Crystal, Space group, Case, Method, Remark, Result, measured
hcp Zn, No. 194, -, DFT-PBE, -, average v_F 14.17 10⁵ m/s; Drude plasma energy ħω_p averaged over directions 9.113 eV; ab-plane unscreened plasma frequency 8.011 eV; intraband plasma energy for polarisation parallel to the c axis 10.99 eV; direction-averaged ρλ 9.499 10⁻¹⁶ Ω m²; basal-plane ρλ 11.67 10⁻¹⁶ Ω m², "plasma energy = 10.01 eV, plasma energy = 10 eV"
PtAg3, No. 47, -, WC, -, computed bandgap energy 0.00 eV, -
AlB2-type VB2, -, at 15 GPa, DFT (LDA), -, density of states within about 0.2 eV of the Fermi energy 0.359 states/eV per atom; average v_F 5.449 10⁵ m/s, -
InAlNSb, No. 160, -, DFT-r2SCAN, doubtful, average v_F 5.281 10⁵ m/s, -
YAgSn, No. 186, -, DFT-r2SCAN, doubtful, electron-phonon resistivity at 300 K 31.9 μΩ-cm, -
TiIn3N4, No. 221, -, DFT-PBE, doubtful: it includes the strain energy of another functional's geometry, "energy of mixing ΔE_mix (reference states: TiN and InN, both in space group Fm-3m) 231.0 meV atom⁻¹", -
C15 ZrZn2, No. 227, -2% strain applied along the [001] axis, DFT-r2SCAN, "doubtful: the k-mesh, or the interpolation on it, may be too coarse", dimensionless electron–phonon coupling λ_el-ph 0.952, -
cubic perovskite CsCaF3, No. 221, -, DFT-r2SCAN, -, V/N 18.5 A^3/atom, -
YGaN2, No. 156, (0001) in-plane biaxial strain of -1%, DFT-PBEsol, -, polycrystalline shear modulus in the Voigt-Reuss-Hill approximation 35.98 GPa; Hill-averaged Young's modulus 99.10 GPa; C11 195.6 GPa; C12 93.26 GPa; C13 108.5 GPa, -
ScYN2, No. 160, -, revPBE, doubtful, electron effective mass m* 0.95 m_e, -
hexagonal close-packed Ti, -, at 4.5 GPa, DFT-PBEsol, -, V/N 16.1 A^3/atom, Ti (P63/mmc) at ambient pressure: volume = 17.66 Å³/atom (diffraction)
NbTa2VC4, P4/mmm, on the lattice of HfTa2VC4, DFT-PBEsol, -, density of states within about 0.2 eV of the Fermi energy 0.454 states/eV per atom, -